DFT results

| crystal | symmetry | system | measured | functional | remark | result |
|---|---|---|---|---|---|---|
| MnSnGe | P4/nmm, #129 | (100)-oriented surface, film thickness 10.8 Å | - | DFT (PBE) | not the ground state | average DOS within approximately ±0.2 eV of the Fermi level 0.677 states/eV per atom; spin polarisation near the Fermi level -17.02 %; maximum spin magnetic moment on a single atom 2.844 μB |
| TiMo | P21/m, #11 | (001)-oriented surface, film thickness 20.2 Å | - | DFT (PBE) | - | surface energy per unit area 2.21 J m⁻² |
| wurtzite InP | P63mc | (10-10) surface, 10.7 Å film | InP (P63mc): band gap 1.42 eV (nanostructure, 300 K, photoluminescence) | DFT (PBE) | - | calculated minimum direct band gap 1.294 eV |
| CsNiCl3 | P63/mmc, #194 | (11-20)-oriented surface, film thickness 7.1 Å | - | DFT (PBEsol) | - | surface energy per unit area 0.17 J m⁻² |
| La4S3Se3 | Pmc21 | - | - | PET-OMAD-S+D3(BJ) (machine-learned potential) | - | compression modulus 55 GPa |
| Hf2S | P63/mmc, #194 | - | - | DFT (PBE) | - | formation energy -1.03 eV per atom |
| AlB2-type HfB2 | P6/mmm | - | Poisson's ratio 0.12 (polycrystal), Debye temperature 499 K (calorimetric, low-temperature heat capacity) | r2SCAN meta-GGA | - | elastic constant C33 465.8 GPa; elastic constant C44 269.6 GPa; Poisson's ratio (Hill) 0.134; longitudinal wave speed cL in a polycrystal 7.305 km/s; transverse sound velocity vt of the polycrystalline aggregate 4.747 km/s; θD^el 722.9 K |
| CdNiCl4 | C2/m | sheet, 2 layers | - | r2SCAN+rVV10 | - | net magnetization 0.33 μ_B/atom |
| tetradymite-type Bi2Te2Se | R-3m, #166 | 2D sheet, layer count 2 | - | PBE+D3(BJ) | - | cleaving energy 0.44 J m⁻² |
| Be3ZnO4 | I-42m, #121 | neutral vacancy on the zinc sublattice (V_{Zn}), 32-atom supercell at +0.5% (001) epitaxial strain | - | PBE0@PBE | - | calculated largest spacing between adjacent energy levels near the Fermi level 3.725 eV; calculated gap between the highest occupied and lowest unoccupied levels 2.693 eV; total spin moment ms of the cell 2 μB; maximum spin magnetic moment on a single atom 0.287 μB |
| ordered ZnS0.75Se0.25 | P3m1, #156 | (11-20)-oriented surface, film thickness 5.7 Å | - | PET-OMat-S+D3(BJ) (machine-learned potential) | - | surface energy per unit area 0.60 J m⁻² |
| RhAl3 | P4/mmm | (110) surface, 10.1 Å film | - | DFT-LDA | - | work function 4.69 eV |
| B1 NbC | - | (110)-oriented surface, film thickness 6.3 Å | - | DFT (PBEsol) | doubtful | average DOS within approximately ±0.2 eV of the Fermi level 0.490 states/eV per atom |
| CaPbHf2O6 | I-42m | - | - | SevenNet-l3i5+D3(BJ) (machine-learned potential) | - | formation energy -3.04 eV per atom |
| Zn3In2S6 | P3m1, #156 | neutral vacancy on the indium sublattice (V_{In}) (6-fold site), supercell of 33 atoms | Zn3In2S6 (P3m1): optical gap 2.74 eV (extrapolated as for an indirect gap, at room temperature, by diffuse reflectance, on a powder) | PBE0 | doubtful: the moment doesn't fit the electron count, so bands are partly filled on this k-mesh | calculated largest spacing between adjacent energy levels near the Fermi level 0.883 eV; calculated gap between the highest occupied and lowest unoccupied levels 0.000 eV; total spin moment ms of the cell 2 μB; maximum spin magnetic moment on a single atom 0.372 μB |
| SiGeN2O | P21, #4 | - | - | DFT-LDA | - | highest zone-center phonon frequency of the computed cell 1006 1/cm; mixing enthalpy with respect to Cmc21 Si2N2O and Cmc21 Ge2N2O 1.957 meV per atom |
| SrHfO3 | Pnma, #62 | (001)-oriented surface, film thickness 8.6 Å | - | DFT (PBE) | doubtful: it includes the strain energy of another functional's geometry | surface energy per unit area 1.26 J m⁻² |
| CaLaCu4Ge4 | C2/m | (010) surface, 4.2 Å film | - | DFT (PBE) | - | surface energy per unit area 1.07 J m⁻² |
| InGa2Sb3 | Imm2 | - | - | PET-MAD-S 1.6+D3(BJ) (machine-learned potential) | - | θD^el 226.8 K |
| TaWN2 | P3m1, #156 | - | - | DFT (PBE) | - | unit-cell parameter a 3.061 Å; unit-cell edge length c 6.198 Å; mass density 12.97 g/cm3; average distance from each atom to its closest neighbor 1.977 Å; separation of the closest pair of atoms 1.965 Å |
| CuInS2 | P63/mmc | (11-20) surface, 3.9 Å film | CuInS2 (chalcopyrite, I-42d): electron affinity 4.04 eV | DFT (PBE) | - | EA 3.97 eV |
| L12 LaPd3 | Pm-3m, #221 | - | - | DFT (PBEsol) | - | average DOS within approximately ±0.2 eV of the Fermi level 0.250 states/eV per atom; average Fermi velocity 7.313 10⁵ m/s |
| LiCuS2 | Pnnm, #58 | (100)-oriented surface, film thickness 5.8 Å | - | DFT (PBE) | - | EA 5.47 eV |
| luzonite-type InGa3P4 | P-43m | - | - | PET-MAD-S 1.6+D3(BJ) (machine-learned potential) | - | compression modulus 78 GPa |